Calculated properties

| compound | symmetry | system | lab value | theory | remark | result |
|---|---|---|---|---|---|---|
| PdCu4In | F-43m | - | - | DFT-r2SCAN | - | cell volume per atom 13.5 Å³ per atom |
| Cd3Mg2S4Se | R3m | - | - | r2SCAN+SOC | - | cell volume per atom 24.9 Å³ per atom |
| TiCuZnAl intermetallic | Pmmm | in the TiAuZnAl lattice | - | DFT (LDA) | - | DOS within ~0.2 eV of E_F 0.734 states/eV per atom; Fermi-surface average of v_F 3.497 10⁵ m/s |
| D03 Fe3Ge | - | +1% (110) biaxial strain | unstrained Fe3Ge (Pm-3m): ordered moment 2.2 μB (for Fe, magnetization and Mossbauer spectroscopy) | r2SCAN+rVV10 | - | DOS within ~0.2 eV of E_F 0.803 states/eV per atom; Fermi-surface average of v_F 3.465 10⁵ m/s; degree of spin polarisation around E_F -52.76 %; largest local spin magnetic moment μ_spin 2.668 μ_B |
| Mg5SSeTe3 | R3m | -1.6% uniaxial strain parallel to [0001] | - | RS-DDH+SOC | - | computed smallest direct gap 2.787 eV |
| Cu2ZrCl6 (copper zirconium chloride) | R-3 | - | - | DFT-r2SCAN | doubtful | harmonic average of the effective mass of holes over crystal directions 2.382 mₑ |
| Si4C3Ge | I-42m | external pressure of 2.5 GPa | - | DFT-PBEsol | - | cell volume per atom 12.3 Å³ per atom |
| Sr2HfS4 (strontium hafnium sulfide) | Pbam | - | - | DFT-PBEsol | - | bulk modulus K 57 GPa |